First-principles data

According to r²SCAN, Cs2CdPbO4 (#10) has a V/N of 18.2 Å^3/atom. According to r²SCAN, Zr3CN2 (#187) has a density of states within about 0.4 eV of the Fermi energy of 0.251 states/eV per atom. According to MACE-MPA-0 (machine-learned potential), MnCr2SnSe6 (#146) has a lowest zone-center optical phonon frequency (negative if imaginary) of 62.69 1/cm. At the r2SCAN+rVV10 level, PbGe2Cl6 (#12) (uniaxially strained by -1% along [100]) shows a V/N of 31.1 Å^3/atom. According to OFR2, Y6Al2CN (#123) has a heat of formation of -0.81 eV per atom. At the GGA-PBEsol level, NiMoF6 (#148) (uniaxially strained by +2.4% along [0001]) (remark: doubtful: the gap is so narrow that the bands may be crossed or inverted) shows a computed E_g^dir of 0.118 eV. According to GLLB-SC, magnesium boron nitride (Mg3BN3) (#123) has a conduction-band effective mass of 0.35 m_e. At the TPSS level, Mo3CrAl2C2 (#156) (sheared by +4.5% between the [1-100] and [11-20] axes) shows a density of states within about 0.2 eV of the Fermi energy of 0.667 states/eV per atom. According to r²SCAN, AgCu2S2O10 (C2/m) (remark: doubtful: two programs disagree under PBEsol) has a reflectance R at λ = 589 nm of 12.34 %. At the PET-MAD-S 1.6 (machine-learned potential) level, Sc5InN6 (P2/m) shows a V/N of 11.5 Å^3/atom. According to r2SCAN+D3(BJ), silicon tetrachloride (SiCl4) (#217) (at 1 GPa) has a conduction-band effective mass of 0.80 m_e. According to r²SCAN, Ta3Cr3C2N4 (#156) has a heat of formation of -0.64 eV per atom. At the r2SCAN+D3(BJ) level, Ta2Sn3Te10 (#164) (biaxially strained by +3% in the (0001) plane, cell otherwise fixed) shows a density of states within about 0.4 eV of the Fermi energy of 0.504 states/eV per atom, a strain energy of 16.93 meV atom⁻¹ and an average of the two in-plane principal stresses (tension taken as positive) of 2.828 GPa. At the GGA-PBEsol level, CsAlSe2 (C2/c) shows a static dielectric constant of 8.1. According to GGA-PBEsol, AlGaSnBi2 (P4/nmm) has a V/N of 25.6 Å^3/atom. According to HISS, CrPt4Ni3 (#139) (uniaxially strained by -3.6% along [001]) has a computed bandgap energy of 0.00 eV. According to rev-vdW-DF2, Cu2CrCl6 (#146) (remark: doubtful) has a heat of formation of -0.86 eV per atom. At the HSE level, Pb4SSe3 (C2/m) shows a computed bandgap energy of 0.84 eV. At the r²SCAN level, BaLaCuS2Se (#63) (biaxially strained by +3% in the (100) plane) shows a computed bandgap energy of 1.40 eV. At the r2SCAN+rVV10 level, zirconium molybdate (ZrMo2O8) (#164) (at 1.5 GPa) shows a conduction-band effective mass of 0.86 m_e. According to r²SCAN, Nb2V2Pt (#6) (Pm ordered phase, 55% dissimilar pairs) has a density of states within about 0.4 eV of the Fermi energy of 1.074 states/eV per atom and a relative energy vs. P2/m ordering of 7.384 meV atom⁻¹. According to GGA-PBEsol, Fe5Hg (#65) (remark: without LO-TO splitting) has an ω_max(Γ) of 306 1/cm. According to r²SCAN, Fe9Al2Zn (#164) has a V/N of 12.1 Å^3/atom. At the HSE level, Cd6S5Te (#146) (at 1.5 GPa) shows a V/N of 26.3 Å^3/atom. According to GGA-PBEsol, bismuth(III) sulfide (Bi2S3) (#159) has an orientationally averaged effective hole mass (harmonic average) of 0.474 m_e. At the rMS-RPBEl level, Sn2In2Te5 (#164) (P-3m1 ordered phase, 0% dissimilar pairs) (remark: doubtful: it includes the strain energy of another functional's geometry) shows an energy measured from that of the P-3m1 ordering with an unlike-pair fraction of 29% of -2.224 meV atom⁻¹. According to GGA-PBEsol, NaFe2BiO6 (#146) (AFM, alternating (0001) planes) has a V/N of 10.7 Å^3/atom. At the GGA-PBEsol level, MgHgZnS3 (#156) (remark: without LO-TO splitting) shows an ω_max(Γ) of 361 1/cm. According to GGA-PBEsol, Ti4Ir2Co (#166) has a heat of formation of -0.60 eV per atom. According to GAM, ZrRuSi (#62) has a V/N of 15.6 Å^3/atom. In experiments on ZrRuSi (P-62m), the volume is 15.78 Å³/atom (diffraction). According to PET-OMAD-S (machine-learned potential), Zr6GaSi (P-6m2) has a bulk elastic modulus of 108 GPa. According to HSE, magnesium acetylide (MgC2) (#136) has a lattice parameter a of 3.926 angstrom, a lattice parameter c of 4.943 angstrom, a theoretical density of 2.107 g/cm^3, a mean nearest-neighbor separation of 1.547 angstrom, a shortest center-to-vertex distance in the C coordination polyhedron of 1.244 angstrom and a distance from C to its farthest first-shell neighbor of 1.244 angstrom. As measured, it has a = 3.934, c = 5.021 Å (powder, diffraction) and a density of 2.073 g/cm³ (X-ray).